When NaI (Fm-3m) is measured, the band gap is 5.9 eV (rock salt, mostly low-temperature values).
Task: estimate the PBE result for NaI [Fm-3m].
Answer: theoretical band-gap energy 3.57 eV

Q: What does PBE+D3 give for RbOs2O6 [Fd-3m]?
A: The formation enthalpy is -1.24 eV atom⁻¹.

When MnMoO4 (C2/m) is measured, the formation enthalpy is -284.8 kcal/mol (298 K, solution calorimetry).
Q: What does r²SCAN+rVV10 give for α-MnMoO4 [C2/m]?
A: The formation enthalpy is -2.15 eV atom⁻¹.

When ZnSb (Pbca) is measured, the longitudinal speed of sound is 4.088 km/s (polycrystal, 295 K, ultrasonic pulse-echo), the transverse speed of sound is 2.245 km/s (300 K, Hill average of the ultrasonic elastic constants of Balazyuk et al.) and the Debye temperature is 225 K (orthorhombic, 80 K).
Q: What does PBE give for CdSb-type zinc monoantimonide?
A: The sound velocity, longitudinal is 3.72 km/s, the v_T is 2.14 km/s and the Θ_D is 241 K.

Task: estimate the optB88-vdW result for cubic vacancy-ordered double perovskite rubidium hexaiodotellurate.
Answer: formation enthalpy -0.81 eV atom⁻¹

Experiment gives Fe2O3 (R-3c) a bulk modulus of 203 GPa (hematite, 298 K).
Task: estimate the B3LYP result for alpha-ferric oxide.
Answer: bulk modulus 203 GPa

Task: estimate the r²SCAN+rVV10 result for scheelite-type barium molybdate (remark: the highest polar mode's).
Answer: frequency of the q = 0 transverse optical mode 817 cm^-1

Q: What does BEEF-vdW, Reuss's bound, as under hydrostatic pressure give for NaCaB5O6(OH)6·5H2O [P-1]?
A: The bulk modulus is 25 GPa.

Q: What does HSE06 give for chalcopyrite lithium gallium telluride?
A: The V/N is 30.0 Å3/atom.

Q: What does PBE0 give for rock-salt manganese(II) oxide (remark: in its own antiferromagnetic order)?
A: The magnetic moment per atom is 0.00 μ_B/atom.

Experiment gives AgInSe2 (I-42d) a formation enthalpy of -241.8 kJ/mol, or -0.6265 eV/atom.
Q: What does PBE give for chalcopyrite silver indium selenide [I-42d]?
A: The formation enthalpy is -0.42 eV atom⁻¹.

Q: What does PBE give for Ce3Ga3Ge2O10S3 [P-62c]?
A: The V/N is 16.1 Å3/atom.

Experimentally, Y5Sn3 (P63/mcm) has a volume of 28.03 Å³/atom (diffraction).
Task: estimate the vdW-DF-cx result for Y5Sn3 [P63/mcm].
Answer: V/N 27.6 Å3/atom

Q: What does r²SCAN+D3 give for HoPO4 [I41/amd] (remark: 4f levels left out)?
A: The theoretical smallest direct gap is 6.98 eV.

Q: What does LDA give for half-Heusler YNiSb?
A: The formation enthalpy is -0.99 eV atom⁻¹.

When CdTeO3 (phase not stated) is measured, the band gap is 3.9 eV (direct).
Task: estimate the G0W0 and the Bethe-Salpeter equation, for the lowest exciton, which may be dark or indirect result for β-cadmium tellurite [Pnma] (r2SCAN-optimized structure).
Answer: theoretical E_g (optical) 3.91 eV